DFT results

PBEsol+D3(BJ) run on Cs2AgSbCl6 double perovskite (Fm-3m) finished: volume = 28.4 Å³ per atom [experiment: volume = 30.32 Å³/atom (213 K, diffraction)]
PET-OMat-S (machine-learned potential) run on trigonal Sn₂GeTe₃ (No. 164) finished: volume = 30.8 Å³ per atom
DFT (PBEsol) run on trigonal RbAgI₂ (No. 164) finished: volume = 35.4 Å³ per atom
DFT (PBE) run on rhombohedral AlGaMgO₄ (No. 160) finished: volume = 10.6 Å³ per atom
r2SCAN meta-GGA run on rhombohedral MgAl₂HfO₆ (No. 155) finished: volume = 9.4 Å³ per atom
LAK run on cubic CuIn₂ (No. 225) finished: volume = 22.5 Å³ per atom
PBE+D3(BJ) run on Sb2S3 (R-3m) finished: volume = 23.7 Å³ per atom [experiment: Sb2S3 (Pnma): volume = 24.25 Å³/atom (diffraction)]
DFT-LDA run on B1 LiCl finished: volume = 15.5 Å³ per atom [experiment: volume = 17.00 Å³/atom (diffraction)]
DFT-LDA run on orthorhombic AuAsSSe (No. 38), at 1 GPa finished: volume = 19.3 Å³ per atom
SCAN run on rock salt KI finished: volume = 43.9 Å³ per atom [experiment: volume = 43.78 Å³/atom (diffraction)]
PET-OMat-S (machine-learned potential) run on rhombohedral ordered In₀.₅Al₀.₅P₀.₅Sb₀.₅ (No. 160) finished: volume = 28.2 Å³ per atom
optB88-vdW run on orthorhombic Sn₆S₅Se (No. 38) finished: volume = 26.0 Å³ per atom
GFN1-xTB (tight binding) run on NbWMo2S8 (P3m1) finished: volume = 17.2 Å³ per atom
Stillinger-Weber (force field) run on rhombohedral ordered CdSe₀.₅Te₀.₅ (No. 160), +1% biaxial strain in the (0001) plane finished: volume = 31.1 Å³ per atom
PET-OMat-S (machine-learned potential) run on cubic TiF₃ (No. 221) finished: volume = 15.4 Å³ per atom [experiment: TiF3 (R-3c): volume = 14.53 Å³/atom (diffraction)]
DFT (PBEsol) run on trigonal WMo₂ (No. 164) finished: volume = 15.9 Å³ per atom
GFN1-xTB (tight binding) run on rhombohedral ordered CoGe₀.₂₅Si₀.₇₅ (No. 146), +2% uniaxial strain along [11-20] finished: volume = 11.7 Å³ per atom
DFT (PBEsol) run on orthorhombic PbSi₂C₃ (No. 44), +2.4% uniaxial strain along [010] finished: volume = 13.0 Å³ per atom
GFN1-xTB (tight binding) run on rhombohedral ordered GaAs₀.₈Sb₀.₂ (No. 160) finished: volume = 25.1 Å³ per atom
DFT (PBEsol) run on wurtzite InSb (No. 186) finished: volume = 34.6 Å³ per atom [experiment: InSb (F-43m): volume = 34.12 Å³/atom (diffraction)]
MACE-MPA-0 (machine-learned potential) run on Lu-123 (LuBa₂Cu₃O₇) finished: volume = 13.5 Å³ per atom
DFT (PBE) run on hexagonal Y₂O₃ (No. 191), started as P321 finished: volume = 18.7 Å³ per atom [experiment: Y2O3 (Ia-3): volume = 14.91 Å³/atom (diffraction)]
DFT (PBEsol) run on rhombohedral HgScF₄ (No. 166) finished: volume = 13.9 Å³ per atom
r2SCAN meta-GGA run on cubic perovskite CaRuO₃ finished: volume = 11.8 Å³ per atom [experiment: CaRuO3 (Pnma): volume = 11.29 Å³/atom (diffraction)]